Simulation summary

PBEsol run on Ga3SbN4 (space group P-43m, no. 215) finished: volume = 13.0 Å³/atom
PET-OMAD-S (machine-learned potential) run on tantalum(V) oxide (Ta2O5) (space group Pmmn, no. 59), ε_biax = -1.5% in the (100) plane finished: volume = 13.5 Å³/atom; vs experimental value: unstrained Ta2O5 (Pmmm): volume = 12.73 Å³/atom (diffraction)
MACE-MPA-0 (machine-learned potential) run on LaBiAl2O6 (space group I-42m, no. 121), ε_biax = +1.2% in the (001) plane finished: volume = 11.3 Å³/atom
WC run on ruthenium oxide (RuO2) (space group P42/mnm, no. 136) finished: volume = 10.4 Å³/atom; vs experimental value: volume = 10.45 Å³/atom (diffraction)
r2SCAN+rVV10 run on Pb3SeO6 (space group Cmcm, no. 63) finished: volume = 18.7 Å³/atom
PBEsol run on Ga3AlO6 (space group Cm, no. 8) finished: volume = 10.3 Å³/atom
LDA run on WMoO4 (space group P-6m2, no. 187), ε_biax = -1% in the (0001) plane finished: volume = 10.8 Å³/atom
rSCAN run on Nb4TiC2N3 (space group P-6m2, no. 187) finished: volume = 11.1 Å³/atom
PET-OMAD-S+D3(BJ) (machine-learned potential) run on YInAl2O6 (space group R32, no. 155), ε_biax = -1% in the (0001) plane finished: volume = 9.7 Å³/atom
GFN1-xTB (tight binding) run on SnSi4C5 (space group R3m, no. 160) finished: volume = 11.7 Å³/atom
SCAN run on GaAl2N3 (space group P3m1, no. 156) finished: volume = 10.7 Å³/atom
PET-OMAD-S+D3(BJ) (machine-learned potential) run on wurtzite cadmium(II) sulfide (space group P63mc, no. 186) finished: volume = 24.0 Å³/atom; vs experimental value: volume = 25.12 Å³/atom (diffraction)
PBE run on C15 HfW2, uniaxial [111] strain of +2% finished: volume = 18.6 Å³/atom; vs experimental value: unstrained HfW2 (Fd-3m): volume = 18.16 Å³/atom (diffraction)
PET-OMat-S (machine-learned potential) run on high-temperature clinoenstatite (magnesium metasilicate) (space group C2/c, no. 15), ε_biax = -0.5% in the (010) plane finished: volume = 10.4 Å³/atom; vs experimental value: unstrained MgSiO3 (Pbca): volume = 10.39 Å³/atom (diffraction)
PBE+D3(BJ) run on TiSTe (space group P3m1, no. 156) finished: volume = 21.9 Å³/atom
MACE-MPA-0 (machine-learned potential) run on ScMn4Al8 (space group I4/mmm, no. 139), uniaxial [100] strain of +1.5% finished: volume = 14.8 Å³/atom; vs experimental value: unstrained ScMn4Al8 (I4/mmm): volume = 14.99 Å³/atom (diffraction)
r2SCAN+D3(BJ) run on Mo3NbS8 (space group P-6m2, no. 187) finished: volume = 18.2 Å³/atom
MACE-MPA-0 (machine-learned potential) run on TiNbO4 (space group Cmmm, no. 65) finished: volume = 11.5 Å³/atom
PBEsol run on Pb2SnTiO6 (space group Pmm2, no. 25) finished: volume = 13.1 Å³/atom
PET-OMat-S (machine-learned potential) run on SnGeHf2O8 (space group Cmm2, no. 35), pressurized to 4 GPa finished: volume = 11.7 Å³/atom
PBE run on hafnium dioxide (HfO2) (space group Pca21, no. 29), uniaxial [100] strain of -0.5% finished: volume = 11.2 Å³/atom; vs experimental value: unstrained HfO2 (P21/c): volume = 11.53 Å³/atom (diffraction)
PBEsol run on WMoN2 (space group P3m1, no. 156), uniaxial [0001] strain of +2.25% finished: volume = 11.6 Å³/atom
PET-OMAD-S (machine-learned potential) run on CGeSi14 (space group P-42m, no. 111) finished: volume = 18.7 Å³/atom
PBE+D3(BJ) run on HgSnSe3 (space group P3m1, no. 156), uniaxial [11-20] strain of +2.4% finished: volume = 25.4 Å³/atom